DFT results

compound; space group; experimental value; method; average volume per atom [Å3/atom]
tetragonal KAg₂PS₄; #121; volume 22.56 Å³/atom (diffraction); DFT-r2SCAN; 22.7
LaAgAl2; R-3m; -; DFT-PBEsol; 20.6